Calculated properties

Within GGA-PBEsol, FeCo3Si4 (R3) (remark: doubtful) is found to have an electronic DOS in a window of about ±0.4 eV centered on the Fermi energy of 0.550 states/eV per atom and a near-EF spin polarization of -24.90 %.
Within GGA-PBEsol, the (11-20) surface of PbSiGe2 (#156) (6.2 Å film) is found to have an electronic DOS in a window of about ±0.2 eV centered on the Fermi energy of 0.321 states/eV per atom.
The (11-20) surface of InAlSb2 (#156) (6.7 Å film) was studied in GGA-PBEsol, where its surface energy equals 0.48 J/m2.
Within PBE+rVV10L, the (001) surface of silicon (#206) (13.3 Å film, hydrogen-capped) is found to have an E_vac − E_CBM of 4.15 eV.
Within GGA-PBE, the (100) surface of tetragonal lanthanum oxychloride (#129) (12.4 Å film) is found to have an ionization energy of 5.74 eV.
TiMnSi2 (Pmn21) was studied in PET-OMat-S (machine-learned potential), where its formation energy equals -0.52 eV atom⁻¹.
nickel disilicide (#225) was studied in vdW-DF2 (remark: doubtful: it includes the strain energy of another functional's geometry), where its formation energy equals 0.05 eV atom⁻¹. In the lab, it shows a formation enthalpy of -86.5 kJ/mol (298 K).
anhydrite (CaSO4) (Cmcm) was studied in LDA, where its theoretical maximum bandgap in the neighbourhood of the Fermi energy equals 5.967 eV and its theoretical E_gap (HOMO-LUMO) equals 5.967 eV.
The (001) surface of C54 titanium disilicide (12.7 Å film) was studied in GGA-PBEsol, where its electron work function equals 3.72 eV. Experimentally, TiSi2 (Fddd) has a work function of 3.95 eV.
A two-dimensional (2D) nanosheet of SnGeSe2 (#26) (1 layer) was studied in LDA (remark: doubtful), where its ionization energy equals 5.17 eV.
Within HSE, the (10-10) surface of hexagonal sodium bismuthide (#194) (4.7 Å film) is found to have an ionization energy of 3.01 eV.
Within GGA-PBEsol, HZO (#19) is found to have an alloy formation enthalpy from the Pbca parent compounds HfO2 and ZrO2 of 0.869 meV atom⁻¹.
Oxygen-site nitrogen (NO) (next to 2 Zr) in Ba2ZrTiO6 (#99) (1 in 24) was studied in RPBE, where its total magnetization of the cell equals 1 μB and its largest single-site spin moment (m_max) equals 0.700 μB.
Within r²SCAN, Ga4Al2As5P (P1) is found to have a direction-averaged hole mass mh (harmonic mean) of 0.235 m_0 and an alloy formation enthalpy from the Cc parent compounds Ga2AlP3 and Ga2AlAs3 of 3.842 meV atom⁻¹.
Within GGA-PBE, a neutral Zr vacancy in rock-salt ZrC (Fm-3m) (32-atom cell) is found to have an electronic DOS in a window of about ±0.4 eV centered on the Fermi energy of 0.270 states/eV per atom.
ZrSi2GeO8 (P2/m) was studied in GGA-PBEsol, where its average high-frequency dielectric constant equals 4.363.
A neutral tungsten-on-niobium antisite defect (WNb) in W2Nb2AsP3 (#42) (24-atom cell, from the pure elements) was studied in GGA-PBE (remark: doubtful: it includes the strain energy of another functional's geometry), where its energy of formation equals 1.25 eV.
Within r²SCAN+rVV10, neutral oxygen at an interstitial site (O_i) in Nb4WCN4 (#156) (40-atom cell) is found to have an electronic DOS in a window of about ±0.4 eV centered on the Fermi energy of 0.212 states/eV per atom.
The (11-20) surface of AlBNP (#156) (9.5 Å film) was studied in rev-vdW-DF2 (remark: doubtful: it includes the strain energy of another functional's geometry), where its surface energy equals 1.50 J/m2.
Within r²SCAN, the (100) surface of ThCr2Si2-type BaPd2As2 (6.8 Å film) is found to have a theoretical band-gap energy of 0.00 eV. Measurements on bulk BaPd2As2 (I4/mmm) find a band gap of 0 eV (a metal, no gap).
A neutral tungsten monovacancy (VW) in WRuSi (#157) (27-atom cell, from the pure elements) was studied in SCAN (remark: doubtful: it includes the strain energy of another functional's geometry), where its energy of formation equals 1.17 eV.
A neutral boron monovacancy (VB) in w-boron nitride (48-atom cell, B-rich) was studied in optB86b-vdW (remark: doubtful: it includes the strain energy of another functional's geometry), where its energy of formation equals 8.07 eV.
The (11-20) surface of ferroelectric LN (#161) (5.2 Å film) was studied in HSE06@PBE, where its E_vac − E_CBM equals 2.07 eV. Experiment gives LiNbO3 (R3c) an electron affinity of 1.5 eV.
The (100) surface of rutile-type iridium dioxide (17.9 Å film) was studied in optB86b-vdW, where its electronic DOS in a window of about ±0.2 eV centered on the Fermi energy equals 0.663 states/eV per atom.
Within SevenNet-0 (machine-learned potential), Sc3BiO4Se2 (#38) is found to have a formation energy of -2.43 eV atom⁻¹.
cadmium(II) bromide (#115) was studied in HSE, where its theoretical band-gap energy equals 3.37 eV. In the lab, CdBr2 (R-3m) shows a band gap of 4.5 eV.
B2 RuTi was studied in PET-OMat-S (machine-learned potential), where its volume equals 14.6 Å³ per atom. In the lab, it shows a volume of 14.42 Å³/atom (diffraction).
The (010) surface of MgZn3O4 (#8) (8.1 Å film) was studied in PET-MAD-S 1.6 (machine-learned potential), where its surface energy equals 1.26 J/m2.
AlBAs2 (#115) was studied in GGA-PBE, where its arithmetic mean of the Voigt and Reuss shear moduli equals 61.26 GPa, its isotropic Young's modulus in the Voigt–Reuss–Hill (VRH) scheme equals 149.4 GPa, its maximum zone-centre phonon frequency ω_max of the modelled cell equals 591.6 1/cm, its Poisson's ratio νH in the Hill approximation equals 0.220, its longitudinal wave velocity of the polycrystalline aggregate equals 6.371 km s⁻¹ and its aggregate shear-wave velocity VS equals 3.818 km s⁻¹.
Within MACE-MPA-0+D3(BJ) (machine-learned potential), Hf12As2S19Se3 (#1) (far pair) is found to have a pairwise interaction energy ΔE_int (positive = repulsive) of 0.027 eV.
Within PET-OMAD-S (machine-learned potential), Ge2STe (#8) is found to have a formation energy of -0.17 eV atom⁻¹.
A neutral Mg vacancy in MgZnO2 (Pmc21) (32-atom cell) was studied in vdW-DF-C09, where its total magnetization of the cell equals 2 μB and its largest single-site spin moment (m_max) equals 0.354 μB.